{"compound": "MoReS3Se", "space_group": "#6", "system": "S-site Cl (site 3 of 6), Cl doping level: 16.7%", "method": "PBE+D3(BJ)", "D(E) averaged from about 0.4 eV below to about 0.4 eV above E_F [states/eV per atom]": 0.399}
{"compound": "NaSnP", "space_group": "#186", "system": "Sn-site Bi, sublattice concentration 1/8", "experiment": "undoped NaSnP (P63mc): optical gap = 0.95 eV (from a Tauc plot for an indirect gap, at an unstated temperature, by diffuse reflectance)", "method": "r²SCAN", "theoretical largest gap near E_F [eV]": 0.544, "theoretical E_LUMO − E_HOMO [eV]": 0.000}
{"compound": "Na2MoO4", "space_group": "#227", "system": "Mo-site vanadium, sublattice concentration 1/8", "method": "PBEsol", "net spin magnetization integrated over the cell [μB]": 1, "largest local magnetic moment (spin contribution) [μB]": 0.196}
{"compound": "As4S2OSe3", "system": "2D form", "method": "r²SCAN", "remark": "doubtful", "CBM depth below vacuum [eV]": 4.25}
{"compound": "ScYN2", "space_group": "#123", "system": "neutral vacancy on the N sublattice (next to 4 Sc and 2 Y), 32-atom host supercell, chemical potentials taken from the elemental phases", "method": "PBEsol", "formation energy E_f [eV]": 3.21}
{"compound": "WMoSTe3", "space_group": "P3m1", "system": "I substituting for Te (site 3 of 3), 16.7% I", "method": "LDA", "theoretical E_LUMO − E_HOMO [eV]": 0.000}
{"compound": "beta-Ta2N", "method": "PBEsol", "mean atomic volume [Å^3/atom]": 13.1}
{"compound": "Si3CGe2", "space_group": "Cm", "system": "N substituting for C (site 2 of 2), 1 in 6", "method": "PBEsol", "substitutional energy [eV]": -1.62}
{"compound": "L12 Pd3Sn (111)", "space_group": "#221", "system": "11.5 Å thin film", "method": "r²SCAN", "surface formation energy [J/m²]": 1.27}
{"compound": "GaNbS2Se2", "space_group": "#6", "system": "2D form, number of layers: 1", "method": "LDA", "remark": "doubtful", "CBM depth below vacuum [eV]": 5.55}
{"compound": "PtSeTe", "space_group": "#156", "system": "2D form, number of layers: 1", "method": "PBE+D3(BJ)", "remark": "doubtful", "CBM depth below vacuum [eV]": 3.80}
{"compound": "NbPdSi (001)", "space_group": "#62", "system": "7.5 Å thin film", "method": "PBE", "mean nearest-neighbour distance [Å]": 2.532, "distance between the top and bottom atomic planes of the slab [Å]": 5.889, "shortest interatomic distance d_min [Å]": 2.445}
{"compound": "GeSi2N4", "space_group": "#6", "method": "PBE", "theoretical band gap [eV]": 3.82}
{"compound": "InAs", "system": "film, in (110) orientation,, ~11 Å thick, outermost As replaced by Sb", "method": "PBE", "ionization potential (IP) [eV]": 4.43}
{"compound": "YInO3", "space_group": "#155", "system": "neutral vacancy on the In sublattice, 30-atom host supercell, chemical potentials taken from the elemental phases", "method": "r²SCAN", "formation energy E_f [eV]": 9.39}
{"compound": "Ga4Al2N3P3", "space_group": "#156", "system": "N-site C (site 1 of 3), C doping level: 11.1%", "method": "PBE", "remark": "doubtful", "net spin magnetization integrated over the cell [μB]": 0.002, "largest local magnetic moment (spin contribution) [μB]": 0.001}
{"compound": "W2MoSi6 (001)", "space_group": "#69", "system": "6.8 Å thin film", "method": "PBEsol", "mean nearest-neighbour distance [Å]": 2.536, "distance between the top and bottom atomic planes of the slab [Å]": 4.571, "shortest interatomic distance d_min [Å]": 2.506}
{"compound": "hexagonal MoP (11-20)", "system": "8.1 Å thin film", "method": "PET-OMat-S (machine-learned potential)", "surface formation energy [J/m²]": 2.30}
{"compound": "B2 LaHg (110)", "system": "11.1 Å thin film", "method": "r²SCAN", "E_vac − E_F [eV]": 3.00}
{"compound": "SrMg2FeH8", "space_group": "P-3m1", "system": "neutral Li interstitial, 36-atom cell", "method": "SCAN", "remark": "doubtful: the moment doesn't fit the electron count, so bands are partly filled on this k-mesh", "net spin magnetization integrated over the cell [μB]": 0.702, "largest local magnetic moment (spin contribution) [μB]": 0.180}
{"compound": "alpha-Sr2VO4", "space_group": "I4/mmm", "system": "(001) surface, 12.6 Å film", "method": "PBEsol", "E_vac − E_F [eV]": 1.84}
{"compound": "WMoS4", "space_group": "#12", "system": "2D form, 4 monolayers", "experiment": "WMoS4 (alloy, P63/mmc): band gap = 2.2 eV (1 layer, 300 K, scanning tunnelling spectroscopy)", "method": "HSE06@PBE", "theoretical band gap [eV]": 1.49}
{"compound": "Mg2CdZn2Te5 (010)", "space_group": "#44", "system": "8.9 Å thin film", "method": "LDA", "remark": "doubtful: it includes the strain energy of another functional's geometry", "surface formation energy [J/m²]": 0.42}
{"compound": "Ge3HfSi2N8", "space_group": "C2", "method": "LAK", "remark": "doubtful: it includes the strain energy of another functional's geometry", "formation enthalpy [eV per atom]": -0.67}
{"compound": "Y2ScInN4", "space_group": "#160", "system": "neutral vacancy on the Y sublattice (site 1 of 2), 32 atoms per supercell", "method": "PBEsol", "mean radial shift ⟨Δr⟩ of the defect's first neighbours (negative if inward) [Å]": 0.145, "largest displacement of a host atom [Å]": 0.171}
{"compound": "Cu3Al2", "space_group": "C2/m", "system": "(001) surface, 8.6 Å film", "experiment": "bulk Cu3Al2 (δ): band gap = 0 eV (metallic, no gap)", "method": "PBE", "theoretical band gap [eV]": 0.00}
{"compound": "Hf3ScN4", "space_group": "Pm-3m", "method": "PBE", "mass per unit volume [g/cm^3]": 11.34, "mean nearest-neighbour distance [Å]": 2.267, "a-axis lattice constant [Å]": 4.534, "average nearest-neighbor distance around Hf (CN = 6) [Å]": 2.267, "average nearest-neighbor distance around Sc (CN = 6) [Å]": 2.267}
{"compound": "WTaS3Se", "space_group": "P3m1", "system": "neutral S-on-W antisite, 24-atom cell, from the pure elements", "method": "r2SCAN+D3(BJ)", "formation energy E_f [eV]": 5.77}
{"compound": "rock salt ScN (110)", "space_group": "#225", "system": "9.5 Å thin film", "method": "PBE+rVV10L", "ionization potential (IP) [eV]": 3.41}
{"compound": "Cs2Se", "space_group": "Pnma", "system": "(001) surface, 5.3 Å film", "method": "LDA", "CBM depth below vacuum [eV]": 1.27}
{"compound": "L11 NiCu", "space_group": "R-3m", "system": "(10-10) surface, 5.0 Å film", "method": "PBEsol", "mean nearest-neighbour distance [Å]": 2.404, "distance between the top and bottom atomic planes of the slab [Å]": 4.200, "shortest interatomic distance d_min [Å]": 2.351}
{"compound": "V2AlC MAX phase", "system": "neutral vacancy on the vanadium sublattice, 32-atom host supercell, chemical potentials taken from the elemental phases", "method": "PBE", "remark": "doubtful: it includes the strain energy of another functional's geometry", "formation energy E_f [eV]": 3.67}